ordered ScSi0.25Ge0.75 (space group Cm), Imm2 order | PBEsol | mean density of states in a window of roughly ±0.4 eV centred on EF 0.515 states/eV per atom | total energy with respect to the Cm-ordered phase -0.603 meV per atom
FePt2Ge (space group Fm-3m) | r2SCAN | magnetization M 0.87 Bohr magnetons per atom
Hf3ZrPd4Ge4 (space group Pm), -1% biaxial strain in the (001) plane | r2SCAN | total energy per atom referenced to zero strain 3.107 meV per atom | average in-plane normal stress (+ tensile, − compressive) -2.989 GPa
C6H4F8N2O6 (space group P-1) | HSE06+D3 | length of lattice vector a 5.022 Å | cell length b 6.321 Å | cell parameter along the c axis 9.010 Å | crystal density 2.086 g/cc | mean distance to the closest neighbouring atom 1.260 Å | minimum distance from O to its nearest neighbors 1.199 Å
silicon dioxide (space group P6322) | r2SCAN | median optical excitation energy 14.37 eV
VPt2Se3Te3 (space group P3m1) | PBEsol+DMFT | largest long-lived d-shell local moment in the paramagnetic state 2.103 μ_B | maximum short-time (τ = 0) d-shell moment 2.570 μ_B
Nb5Ru (space group Cmmm), +3% shear strain between [001] and [100] | SevenNet-l3i5 (machine-learned potential) | total energy per atom referenced to zero strain 1.076 meV per atom | σ_shear 0.658 GPa
GaAl2P3 (space group Cc), +2% uniaxial strain along [100], other dimensions held | HSE06 | computed bandgap energy 2.26 eV
Mn2Fe4PtNi5 (space group Pmm2) | r2SCAN (remark: doubtful: it relaxed to a cell whose proportions differ from the given one's by over 8%) | mean density of states in a window of roughly ±0.4 eV centred on EF 0.583 states/eV per atom | spin polarization near the Fermi level -48.95 % | max. atomic spin moment ms 3.858 μ_B
AgTlMnTe2 (space group F222) | PBEsol (remark: doubtful) | me* 0.41 m0
K4HgP2 (space group R-3m) | LDA (remark: doubtful) | hole conductivity effective mass (directional harmonic mean) 2.179 m0
AgFe2GaTe4 (space group Aem2) | HSE06 (remark: not the ground state; doubtful: it includes the strain energy of another functional's geometry) | total energy with respect to the I-42m-ordered phase 10.62 meV per atom
Hf2WPt (space group P4/mmm) | PET-OMAD-S (machine-learned potential) | compression modulus 178 GPa
Ir7NiGe4 (space group C2/m) | SevenNet-l3i5 (machine-learned potential) | lowest optical-branch frequency at the BZ center (negative for an imaginary mode) 48.25 1/cm
TiZnPb2 (space group P4/mmm) | r2SCAN | lowest optical-branch frequency at the BZ center (negative for an imaginary mode) -40.39 1/cm
KNbO3 (space group P4mm) | HSE06 (remark: doubtful) | me* 0.43 m0
TaCo3 (space group Pmmn) | PET-OMat-S (machine-learned potential) | compression modulus 220 GPa
UFe4B (space group P6/mmm) | PBEsol+SOC (remark: doubtful) | computed bandgap energy 0.00 eV
Ir5Al (space group P4/mmm), on the lattice of Au5Al | r2SCAN | mean density of states in a window of roughly ±0.2 eV centred on EF 1.303 states/eV per atom
Ru3Ni (space group Cmmm), on the lattice of Fe3Ni | HSE06 | computed bandgap energy 0.00 eV
Ta2Zn3Al3 (space group Pmmm) | HSE06 | computed bandgap energy 0.00 eV
Ba3W2O9 (space group R-3m), at 3 GPa | PBEsol | V/N 13.6 Å3/atom [experimental value: Ba3W2O9 (R-3c) at ambient pressure: volume 14.80 Å³/atom (diffraction)]
MgHg3STe3 (space group Amm2) | N12 | V/N 32.3 Å3/atom
MgZnS2 (space group P-4m2), +0.75% biaxial strain in the (001) plane | SCAN | V/N 21.0 Å3/atom
RbSmO2 (space group R-3m) | vdW-DF2 | computed bandgap energy 0.00 eV
Mn2FeCoC4 (space group I-4), -2.4% uniaxial strain along [001] | SOGGA | magnetization M 0.13 Bohr magnetons per atom
HfTi3CrC5 (space group R3m) | OFR2 (remark: doubtful: the average over energy may be far from the value at the Fermi level itself, and can even change the other way) | mean density of states in a window of roughly ±0.2 eV centred on EF 0.328 states/eV per atom
Rb2H4AsPO8 (space group C2) | PBEsol | V/N 13.6 Å3/atom
iridium trioxide (space group R-3c), -2% biaxial strain in the (11-20) plane | r2SCAN | (11-20) out-of-plane strain 0.919 %
NiAgCu2 (space group P2/m), -1% biaxial strain in the (100) plane | r2SCAN | maximum distance from Ni to its first-shell neighbors 2.641 Å | (100) out-of-plane strain 0.787 %
ordered Hf0.25Zr0.75Se3 (space group Cm) | rVV10 | V/N 24.7 Å3/atom
Au3Sn (space group Fm-3m) | N12-SX | mean density of states in a window of roughly ±0.2 eV centred on EF 0.210 states/eV per atom | average Fermi velocity 11.39 10⁵ m/s